DFT results

crystal	space group	case	method	remark	result	experiment
Ti8Fe3CoIn4	P1	-	r2SCAN meta-GGA	-	mean density of states in a window of roughly ±0.4 eV centred on EF 0.777 states/eV per atom; mixing energy relative to Ti₂CoIn and Ti₂FeIn in the C2/m structure 3.770 meV atom⁻¹	-
NiRhAl₄	P4/mmm	-	r2SCAN meta-GGA	-	density 4.748 g cm⁻³; mean NN distance 2.464 Å; Rh–neighbour distance averaged over the 8 closest atoms 2.512 Å; Ni–neighbour distance averaged over the 8 closest atoms 2.455 Å	-
CaSiO₃-walstromite	-	-	SCAN+rVV10	-	calculated largest energy gap near the Fermi level 5.370 eV; calculated occupied-unoccupied gap 5.370 eV	-
scheelite-type SrMoO₄	I4₁/a	Cd(Mo) center, 1-in-4 replacement	HSE06 hybrid DFT	doubtful	calculated largest energy gap near the Fermi level 3.099 eV	-
ZrAsS	Immm	(100) facet, 5.4 Å thick	DFT (PBEsol)	doubtful	mean density of states in a window of roughly ±0.2 eV centred on EF 0.303 states/eV per atom	-
RhPtPd₄	-	film, in (001) orientation,, thickness t ≈ 13 Å (ordered-cell indices), Cu substitution at the outermost Pd sites	DFT (PBEsol)	-	mean NN distance 2.612 Å; thickness d from the bottommost to the topmost atom 11.77 Å; substituent–host NN distance in the slab 2.518 Å	-
Tl₂S₂Te	Cmc2₁	(110) facet, 5.9 Å thick	DFT (PBEsol)	-	electron affinity (EA) 3.36 eV	-
TaReSi	P31m	V substituting for Ta, 1 in 9	TM	doubtful: the cell isn't fully relaxed	mean density of states in a window of roughly ±0.4 eV centred on EF 0.580 states/eV per atom	-
ZrNbNi₂Ge₄	P4mm	V(Ge)⁰ center (site 1 of 3), 32-atom supercell	r2SCAN meta-GGA	-	mean density of states in a window of roughly ±0.4 eV centred on EF 0.534 states/eV per atom; spin polarization near the Fermi level -8.87 %; net μ_spin per cell 4.138 μ_B; largest on-site spin moment 0.433 μ_B	-
CrGeO₄	I4₁md	-	HSE06 hybrid DFT	-	largest on-site spin moment 1.862 μ_B	-
Sc₂RhGa₃	P6₃/mmc	-	HSE06 hybrid DFT	doubtful: it includes the strain energy of another functional's geometry	enthalpy of formation -0.89 eV atom⁻¹	-
Ba₂F₂BrI	P4mm	Te(Br) center, 1-in-4 replacement	HSE06 hybrid DFT	-	a-axis length 4.562 Å; c-axis length 8.291 Å; doped-site bond distance d_avg, averaged over the 8 nearest neighbours 3.538 Å; ΔV_atom/V_atom 2.332 %	-
In₄GaAs₅	R3m	(11-20) facet, 6.4 Å thick	HSE06 hybrid DFT	-	calculated band gap 1.01 eV	In0.8Ga0.2As (alloy, zinc blende, F-43m): band gap 0.52 eV (film, 300 K, photoluminescence)
Sc₃In₂GaN₆	Amm2	V(N)⁰ center (site 6 of 6), supercell size: 24 atoms, reference: pure elements	HSE06 hybrid DFT	doubtful: it includes the strain energy of another functional's geometry	ΔEf 3.21 eV	-
ScAgCr₂O₈	I-4m2	V(Cr)⁰ center (site 1 of 2), 36-atom supercell	r2SCAN meta-GGA	-	net μ_spin per cell 4 μ_B; largest on-site spin moment 0.638 μ_B	-
HfAuAg	I4mm	neutral C interstitial, 27-atom cell	r2SCAN meta-GGA	-	maximum host-atom displacement Δr_max 0.463 Å	-
HgMoNi₂	P4/mmm	-	r2SCAN meta-GGA	-	a-axis length 2.747 Å; c-axis length 7.457 Å; density 12.22 g cm⁻³; mean NN distance 2.637 Å; Ni–neighbour distance averaged over the 12 closest atoms 2.711 Å	-
Mn₂GeBr₆	C2/m	-	PBE0-1/3	-	calculated largest energy gap near the Fermi level 5.072 eV; calculated occupied-unoccupied gap 5.072 eV; largest on-site spin moment 4.596 μ_B	-
CaAu₅	P6/mmm	Ni(Au) center (8-fold site), 1-in-30 replacement	r2SCAN meta-GGA	doubtful	ΔE_sub 0.04 eV	-
Ba3Sr4	I4/mmm	-	PET-MAD-S 1.6 (machine-learned potential)	-	minimum optical phonon frequency ω_min at the Γ point (imaginary modes negative) 34.25 cm-1	-
TiNb2Mo2Co	I4/mmm	-	r2SCAN meta-GGA	-	atomic volume 15.5 A^3/atom	-
Ca₃Mg₄	P6₃/m	(10-10) facet, 8.1 Å thick	r2SCAN meta-GGA	-	work function φ 2.83 eV	-
PtPd₃P	C2/m	(100) facet, 10.9 Å thick	r2SCAN+SOC	-	mean density of states in a window of roughly ±0.2 eV centred on EF 0.511 states/eV per atom	-
Ba₂Zn	-	film, in (110) orientation,, ≈12 Å thick, Ba → Hf substitution at the outermost Ba sites	HSE06 hybrid DFT	-	work function φ 3.51 eV	-
Sn₃ZnO₄	Amm2	-	DFT-LDA	-	hole effective mass (harmonic mean over directions) 0.810 m_0	-
Zr₄Bi₃	I-43d	Sb(Bi) center, 1-in-12 replacement	DFT-LDA	doubtful: it includes the strain energy of another functional's geometry	ΔE_sub -0.82 eV	-
RhPtSi	F-43m	Au substituting for Pt, 1 in 8	r2SCAN meta-GGA	-	a-axis length 5.632 Å; doped-site bond distance d_avg, averaged over the 4 nearest neighbours 2.499 Å; ΔV_atom/V_atom 0.641 %	-
ZrFeCo₄	F-43m	Pt(Fe) center, 1-in-4 replacement	PET-OMat-S (machine-learned potential)	-	ΔE_sub -1.19 eV	-
SrMnF₆	R-3m	S(F) center, 1-in-24 replacement	r2SCAN meta-GGA	-	a-axis length 7.345 Å; c-axis length 6.878 Å; ΔV_atom/V_atom 5.569 %	-
InGa₂P₂Sb	Imm2	(010) facet, 8.2 Å thick	mTASK	-	ionization potential 4.35 eV	-
HfSn₃SSe₇	P3m1	Te(Se) center (site 4 of 7), 1-in-21 replacement	optB88-vdW	doubtful: it includes the strain energy of another functional's geometry	ΔE_sub 0.55 eV	-
NbCl₃Br	C2/m	-	r2SCAN+D3(BJ)	-	enthalpy of formation -1.51 eV atom⁻¹	-